SnGe$_2$Te$_3$ (Cm, no. 8) / DFT (PBE) / calculated smallest valence-to-conduction band gap at the same k-point: 0.505 eV
ordered GaP$_{0.875}$As$_{0.125}$ (Cm, no. 8), at the lattice parameters of In$_8$P$_7$As / hybrid DFT (HSE06) / calculated smallest valence-to-conduction band gap at the same k-point: 0.591 eV
ordered ZnSe$_{0.75}$Te$_{0.25}$ (P3m1, no. 156) / HSE06@PBE / calculated smallest valence-to-conduction band gap at the same k-point: 1.413 eV
Tl$_2$SnGeCl$_6$ (Pm, no. 6) / PBE0@PBE / calculated smallest valence-to-conduction band gap at the same k-point: 4.510 eV
zirconium disulphide (ZrS$_2$), 2D sheet, +0.75% uniaxial strain along the shortest lattice vector / DFT (PBE) / calculated smallest valence-to-conduction band gap at the same k-point: 1.644 eV
YGaN$_2$ (P3m1, no. 156) / rSCAN / calculated smallest valence-to-conduction band gap at the same k-point: 1.392 eV
ordered GeS$_{0.5}$Te$_{0.5}$ (Cm, no. 8), ε$_{biax}$ = -2.25% in the (100) plane / DFT (PBE) / calculated smallest valence-to-conduction band gap at the same k-point: 0.344 eV
Na$_2$Cd$_3$Te$_4$ (P-43m, no. 215), pressurized to 0.5 GPa / HSE06@PBE / calculated smallest valence-to-conduction band gap at the same k-point: 1.709 eV
Al$_3$B$_5$N$_8$ (Pmm2, no. 25), pressurized to 3 GPa / HSE06@PBE / calculated smallest valence-to-conduction band gap at the same k-point: 4.373 eV
titanium(IV) oxide (TiO$_2$) (P3$_2$21, no. 154) / PBE0 / calculated smallest valence-to-conduction band gap at the same k-point: 5.853 eV; vs measured: TiO2 (anatase, I41/amd): smallest direct gap 3.98 eV (experiment quoted from earlier work)
Mg$_4$SnSiO$_8$ (F-43m, no. 216) / PBE0 / calculated smallest valence-to-conduction band gap at the same k-point: 5.707 eV
TaVO$_5$ (Pm, no. 6) / AM05 / calculated smallest valence-to-conduction band gap at the same k-point: 1.344 eV
stannous iodide (SnI$_2$) (R-3m, no. 166), at the lattice parameters of PbI$_2$ / optB86b-vdW / calculated smallest valence-to-conduction band gap at the same k-point: 1.712 eV; vs measured: SnI2 (layered 2H-PbI2 type (1T) monolayer, P-3m1): band gap 2.94 eV (monolayer, film, scanning tunnelling spectroscopy)
ZnO, sheet / HSE06@PBE / calculated smallest valence-to-conduction band gap at the same k-point: 4.970 eV
KGeI3 (Pm-3m) / PBE0 / calculated smallest valence-to-conduction band gap at the same k-point: 1.304 eV
Ga4Al2P5Sb (Cm), -1.6% biaxial strain in the (010) plane / HSE06@PBE / calculated smallest valence-to-conduction band gap at the same k-point: 1.466 eV
InGaPAs (R3m, no. 160), (0001) biaxial strain, ε$_∥$ = +1.5%, ε$_⊥$ = 0 / PBE0@PBE (remark: doubtful: a single step from semilocal orbitals may not be sound here) / calculated smallest valence-to-conduction band gap at the same k-point: 0.665 eV
ordered Ba$_{0.25}$Ca$_{0.75}$O (C2/m, no. 12), ε$_{biax}$ = -0.75% in the (010) plane / HSE06@PBE / calculated smallest valence-to-conduction band gap at the same k-point: 4.794 eV
KBiZr$_2$O$_6$ (Pmm2, no. 25) / PBE0@PBE / calculated smallest valence-to-conduction band gap at the same k-point: 5.552 eV
CaAsO$_3$ (Fm-3m, no. 225) / SCAN / calculated smallest valence-to-conduction band gap at the same k-point: 1.895 eV
CdSn$_2$O$_5$ (Cmcm, no. 63), ε$_{biax}$ = -1.5% in the (001) plane / DFT (PBE) / calculated smallest valence-to-conduction band gap at the same k-point: 0.731 eV
beta-CdH$_2$O$_2$ / hybrid DFT (HSE06) / calculated smallest valence-to-conduction band gap at the same k-point: 3.592 eV
rock-salt NaBr (Fm-3m), +4.5% biaxial strain in the (001) plane, other dimensions held / hybrid DFT (HSE06) / calculated smallest valence-to-conduction band gap at the same k-point: 5.160 eV; vs measured: unstrained NaBr (Fm-3m): band gap 7.1 eV
orthorhombic InGaAl4P6 (C222), +1.5% [010] uniaxial strain, lateral dimensions fixed / HSE06@PBE / calculated smallest valence-to-conduction band gap at the same k-point: 2.262 eV